DFT results

PBE+SOC run on wurtzite GaN (P63mc) finished: calculated min. direct gap = 2.051 eV; vs experimental value: band gap 3.5 eV (wurtzite)
HSE06@PBE run on rutile MgF2 finished: calculated min. direct gap = 9.055 eV; vs experimental value: band gap 12.4 eV (reflectance)